Computed values

In the lab, BaCoO2 (P3121) shows a = 5.85, c = 6.73 Å (diffraction). According to DFT (PBEsol), BaCoO2 (space group P3121) has a mass density of 5.946 g/cm^3, a mean nearest-neighbour distance of 2.065 Å, a unit-cell edge length a of 5.719 Å, a c-axis lattice parameter of 6.751 Å and a mean bond length between the Co site and its 4 nearest neighbours of 1.930 Å. At the DFT (PBEsol) level, W3Ti2 (space group I4/mmm) shows a mass density of 13.59 g/cm^3, a mean nearest-neighbour distance of 2.704 Å, a unit-cell edge length a of 3.150 Å, a c-axis lattice parameter of 15.95 Å and a mean bond length between the Ti site and its 8 nearest neighbours of 2.772 Å. According to PBE+D3(BJ), TiReS2Te2 (space group P-6m2) has a mass density of 7.262 g/cm^3, a mean nearest-neighbour distance of 2.577 Å, a unit-cell edge length a of 3.382 Å, a c-axis lattice parameter of 12.78 Å and a mean bond length between the Ti site and its 6 nearest neighbours of 2.741 Å. At the DFT (PBE) level, TiSiO4 (space group F-43m) shows a mass density of 1.850 g/cm^3, a mean nearest-neighbour distance of 1.662 Å, a unit-cell edge length a of 7.951 Å and a mean bond length between the Ti site and its 4 nearest neighbours of 1.810 Å. At the DFT (PBEsol) level, Ag2GaAlO4 (space group C2/m) shows a mass density of 7.200 g/cm^3, a mean nearest-neighbour distance of 2.065 Å, a unit-cell edge length a of 11.84 Å, a lattice constant b of 2.885 Å, a c-axis lattice parameter of 5.085 Å and a conventional unit-cell parameter β of 91.43 deg. At the DFT (PBE) level, HfTi2CN2 (space group I4mm) shows a mass density of 8.187 g/cm^3, a mean nearest-neighbour distance of 2.122 Å, a unit-cell edge length a of 3.095 Å, a c-axis lattice parameter of 13.31 Å and a mean bond length between the Ti site and its 6 nearest neighbours of 2.193 Å. At the DFT (PBE) level, Sr2ZrSnO6 (space group Amm2) shows a mass density of 5.612 g/cm^3, a mean nearest-neighbour distance of 2.219 Å, a unit-cell edge length a of 8.243 Å, a lattice constant b of 5.876 Å, a c-axis lattice parameter of 5.879 Å and a mean bond length between the Sn site and its 4 nearest neighbours of 2.056 Å. At the PBE+D3(BJ) level, ordered HfS1.5Se0.5 (space group P3m1) shows a mass density of 6.601 g/cm^3, a mean nearest-neighbour distance of 2.563 Å, a unit-cell edge length a of 3.636 Å and a mean bond length between the Hf site and its 6 nearest neighbours of 2.574 Å. According to PBE+D3(BJ), ordered NbS1.5Se0.5 (space group P-6m2) has a mass density of 5.183 g/cm^3, a mean nearest-neighbour distance of 2.497 Å, a unit-cell edge length a of 3.333 Å, a c-axis lattice parameter of 24.04 Å and a mean bond length between the Nb site and its 6 nearest neighbours of 2.498 Å. At the DFT (PBE) level, CrV3O6 (space group R3) shows a mass density of 4.989 g/cm^3, a mean nearest-neighbour distance of 1.984 Å, a unit-cell edge length a of 4.996 Å and an avg. 1NN shell distance (V site) of 2.018 Å. At the r2SCAN meta-GGA level, CaLa2Te4 (space group I-42d) shows a mass density of 6.019 g/cm^3, a mean nearest-neighbour distance of 3.216 Å, a unit-cell edge length a of 9.656 Å, a c-axis lattice parameter of 9.803 Å and a mean bond length between the Te site and its 9 nearest neighbours of 3.487 Å. Experimentally, GaSb (F-43m) has a density of 5.6137 g/cm³ (single crystal, 298 K). According to DFT (PBE), NaCl-type GaSb has a mass density of 6.545 g/cm^3, a mean nearest-neighbour distance of 2.896 Å, a unit-cell edge length a of 5.792 Å and a mean bond length between the Ga site and its 6 nearest neighbours of 2.896 Å. At the DFT (PBE) level, ordered Hf0.5Zr0.5N (space group P-6m2) shows a mass density of 10.38 g/cm^3, a mean nearest-neighbour distance of 2.279 Å, a unit-cell edge length a of 3.171 Å, a c-axis lattice parameter of 5.472 Å and a mean bond length between the Zr site and its 6 nearest neighbours of 2.299 Å. At the DFT (PBEsol) level, ordered Sn0.2Ge0.8S (space group Cm) shows a mass density of 4.663 g/cm^3, a mean nearest-neighbour distance of 2.563 Å, a unit-cell edge length a of 6.624 Å, a lattice constant b of 19.15 Å, a c-axis lattice parameter of 3.873 Å and a conventional unit-cell parameter β of 124.3 deg. At the DFT (PBEsol) level, MgNiFe4O8 (space group F-43m) shows a mass density of 5.513 g/cm^3, a mean nearest-neighbour distance of 1.915 Å, a unit-cell edge length a of 8.059 Å and a mean bond length between the Fe site and its 6 nearest neighbours of 1.918 Å. According to PBE+D3(BJ), ZrPtSSe3 (space group P3m1) has a mass density of 7.039 g/cm^3, a mean nearest-neighbour distance of 2.558 Å, a unit-cell edge length a of 3.704 Å, a c-axis lattice parameter of 11.02 Å and a mean bond length between the Zr site and its 6 nearest neighbours of 2.630 Å. According to r2SCAN meta-GGA, TiNbN2 (space group I41/amd) has a mass density of 6.896 g/cm^3, a mean nearest-neighbour distance of 2.131 Å, a unit-cell edge length a of 4.333 Å, a c-axis lattice parameter of 8.659 Å and a shortest distance between niobium and a neighbouring atom of 2.167 Å. In experiments on V3Pt (Pm-3n), a = 4.814 Å (A15). According to DFT (PBE), Cr3Si-type V3Pt has a mass density of 10.38 g/cm^3, a mean nearest-neighbour distance of 2.476 Å, a unit-cell edge length a of 4.811 Å and a mean bond length between the Pt site and its 12 nearest neighbours of 2.689 Å. According to DFT (PBE), SnPb4Ge5 (space group I-4m2) has a mass density of 6.643 g/cm^3, a mean nearest-neighbour distance of 2.764 Å, a unit-cell edge length a of 4.524 Å, a c-axis lattice parameter of 32.02 Å and a mean bond length between the Pb site and its 4 nearest neighbours of 2.783 Å. At the DFT (PBEsol) level, In2NAs (space group R3m) shows a mass density of 6.238 g/cm^3, a mean nearest-neighbour distance of 2.287 Å, a unit-cell edge length a of 3.854 Å, a c-axis lattice parameter of 19.77 Å and a mean bond length between the N site and its 4 nearest neighbours of 2.258 Å. According to DFT (PBE), CeTi2Ga2Sb (space group P4mm) has a mass density of 6.362 g/cm^3, a mean nearest-neighbour distance of 2.794 Å, a unit-cell edge length a of 4.090 Å, a c-axis lattice parameter of 7.757 Å and an avg. 1NN shell distance (Ga site) of 2.812 Å. At the DFT (PBE) level, CuGaAsF (space group I212121) shows a mass density of 4.381 g/cm^3, a mean nearest-neighbour distance of 2.156 Å, a unit-cell edge length a of 5.275 Å, a lattice constant b of 6.724 Å and a c-axis lattice parameter of 9.712 Å. At the DFT (PBEsol) level, In3Ga2AlSb6 (space group C2) shows a mass density of 5.435 g/cm^3, a mean nearest-neighbour distance of 2.706 Å, a unit-cell edge length a of 14.18 Å, a lattice constant b of 6.310 Å, a c-axis lattice parameter of 8.953 Å and a conventional unit-cell parameter β of 108.7 deg. In the lab, C (R-3m) shows a = 2.46, c = 10.1 Å (graphite, rhombohedral (β), hexagonal axes). In the lab, C (lonsdaleite, P63/mmc) shows a density of 3.51 g/cm³. According to rev-vdW-DF2, 3R graphite (C) (relaxed from C2/m) has a mass density of 2.285 g/cm^3, a mean nearest-neighbour distance of 1.424 Å, a unit-cell edge length a of 2.466 Å, a c-axis lattice parameter of 9.945 Å and a shortest distance between carbon and a neighbouring atom of 1.424 Å.